Calculated properties

- HgSSe₂Zn₂(100) surface (space group I-4m2, tetragonal), film thickness 6.0 Å: AM05 ionization potential (IP) 5.25 eV
- PRbS₃(110) surface (space group Immm, orthorhombic), film thickness 21.4 Å: r2SCAN+D3(BJ) ionization potential (IP) 5.31 eV
- MgPb₂S₂Se(11-20) surface (space group P3m1, trigonal), film thickness 8.1 Å: WC ionization potential (IP) 4.99 eV
- Cs₂F₆GaRb(110) surface (space group Fm-3m, cubic), film thickness 12.9 Å: DFT (r2SCAN) ionization potential (IP) 7.28 eV
- Bi₂MgSn(110) surface (space group I-42d, tetragonal), film thickness 7.1 Å: hybrid DFT (HSE06) ionization potential (IP) 4.71 eV
- GdInO3 (space group Pnma), (001) surface, 8.3 Å film: hybrid DFT (HSE06) ionization potential (IP) 6.71 eV
- ClSbSe, atomically thin sheet: MS1 (remark: doubtful) ionization potential (IP) 5.92 eV
- Ta2RuNiSi2 (space group R3m), (11-20) surface, 4.1 Å film: hybrid DFT (HSE06) ionization potential (IP) 4.36 eV
- Pb₃SSeTe(110) surface (space group C2/m, monoclinic), film thickness 12.4 Å: r2SCAN+rVV10 ionization potential (IP) 4.80 eV
- Al₅As₃Sb₂(010) surface (space group Cm, monoclinic), film thickness 4.2 Å: HSEsol ionization potential (IP) 5.86 eV
- GeS (space group P3m1, trigonal), atomically thin sheet, 1 monolayer: rVV10 (remark: doubtful) ionization potential (IP) 6.67 eV [experiment: GeS (orthorhombic layered, Pnma): ionisation energy 5.74 eV (XPS)]
- FeIO₆Rb(11-20) surface (space group P312, trigonal), film thickness 7.5 Å: r2SCAN+rVV10 ionization potential (IP) 6.75 eV